r2SCAN predicts that rhombohedral As2 Cu1 K5 (No. 166) has a volume of 31 Å³ per atom. When As2 Cu1 K5 (P63/mmc) is measured, the volume is 29.38 Å³/atom (diffraction).
HSE12 predicts that tetragonal Hg1 Mg4 S5 (No. 82) (uniaxial [110] strain of +4.5%, laterally clamped) has a calculated band gap of 3.5 eV.
PBEsol gives Mo2Cr3C2 (C2/m) (+1.2% uniaxial strain along [100]) a volume of 10 Å³ per atom.
PBEsol predicts that rhombohedral Al1 Ga1 N7 Sc5 (No. 160) ((0001)-plane biaxial strain: -1%) has a volume of 10 Å³ per atom.